compound; symmetry; case; theory; remark; result; expt.
ordered Ba₀.₅Ca₀.₅Pt₂BiSb; #6; superlattice with 1/1 periodicity; r2SCAN; -; "density 10.95 g cm⁻³; mean nearest-neighbor separation 2.783 angstrom; a-axis length 4.909 angstrom; unit-cell parameter b 4.720 angstrom; c-axis length 10.63 angstrom; β (conventional cell) 94.62 deg"; -
MoCrB; #125; superlattice with 2/2 periodicity; r2SCAN; -; DOS near EF (about ±0.4 eV) 0.709 states/eV per atom; -
SnInCu₆; #187; superlattice with 1/1 periodicity; r2SCAN; -; "density 9.147 g cm⁻³; mean nearest-neighbor separation 2.604 angstrom; a-axis length 5.460 angstrom; c-axis length 4.323 angstrom; mean interatomic distance between tin and its 12 nearest neighbouring atoms 2.733 angstrom; mean interatomic distance between indium and its 12 nearest neighbouring atoms 2.732 angstrom"; -
AlSiP; #156; -; r2SCAN; -; average electron effective mass 0.34 m₀; -
SnZrS₂Te₂; #8; -; r2SCAN+D3(BJ); -; "density 5.252 g cm⁻³; mean nearest-neighbor separation 2.662 angstrom; a-axis length 14.49 angstrom; unit-cell parameter b 3.796 angstrom; c-axis length 6.849 angstrom; β (conventional cell) 117.3 deg"; -
AlNiRuCo; #129; superlattice with 1/1 periodicity; SevenNet-0 (machine-learned potential); -; formation energy per atom -0.25 eV per atom; -
Ti4Fe3Ir; P4/mmm; -; PET-OMat-S (machine-learned potential); -; average volume per atom 13.5 Å³/atom; -
RuSiTe₄; #14; superlattice with 1/1 periodicity; MS2; -; DOS near EF (about ±0.4 eV) 0.390 states/eV per atom; -
Pd₂Pt₂Mo; #12; -; MACE-MPA-0 (machine-learned potential); -; incompressibility 245 GPa; -
scheelite-type zirconium orthogermanate; -; -; r2SCAN; doubtful: two programs disagree under PBEsol; mean interatomic distance between germanium and its 4 nearest neighbouring atoms 1.775 angstrom; -
ordered Pd₃Al₀.₅In₀.₅; #225; superlattice with 1/1 periodicity; r2SCAN; -; DOS near EF (about ±0.4 eV) 0.702 states/eV per atom; -
Mg2Zn2Cd2S4TeSe; Cm; 2 + 2 superlattice; r2SCAN; -; average volume per atom 24.5 Å³/atom; -
HfTiCl6; P-31m; -; r2SCAN+D3(BJ); -; average volume per atom 24.7 Å³/atom; -
Al₂IrCoBe₈; #115; superlattice with 1/1 periodicity; r2SCAN; -; average volume per atom 9.1 Å³/atom; -
Mn₂Mo₂VTaGe₂; #115; superlattice with 2/2 periodicity; TM; doubtful; "DOS near EF (about ±0.4 eV) 0.636 states/eV per atom; degree of spin polarisation around EF -58.97 %; largest local magnetic moment (spin contribution) 1.938 μ_B"; -
CrGeO₂; #166; -; PBEsol; -; magnetization M 0.72 Bohr magnetons per atom; -
Sn₂Ni₃Cu₃; #187; superlattice with 1/1 periodicity; PBEsol; -; "589 nm reflectivity 53.58 %; n(589 nm) 2.539; n(193 nm) 1.496; 193 nm extinction coefficient 2.139"; -
Pt₆CoFe; #166; superlattice with 2/2 periodicity; rVV10; -; formation energy per atom -0.10 eV per atom; -
ZnFrAs; #187; -; HSE12s; -; incompressibility 31 GPa; -
AlCo₂Fe; #225; -; WC; -; "DOS near EF (about ±0.4 eV) 0.448 states/eV per atom; degree of spin polarisation around EF -2.20 %; largest local magnetic moment (spin contribution) 2.725 μ_B"; CoFe0.5Al0.5 (Pm-3m): ordered moment 2.68 μB (film, 10 nm, for Fe, 300 K, XMCD sum rules)
AlAg₂Ba; #63; -; PET-OMat-S (machine-learned potential); -; average volume per atom 26.6 Å³/atom; -
ordered NiZn₀.₅Hg₀.₅Ga; #47; superlattice with 1/1 periodicity; WC; -; formation energy per atom -0.19 eV per atom; -
CdFrAs; #187; -; r2SCAN; -; average volume per atom 36.3 Å³/atom; -
Al₃ZrHf; #9; superlattice with 2/2 periodicity; BEEF-vdW; -; DOS near EF (about ±0.4 eV) 0.559 states/eV per atom; -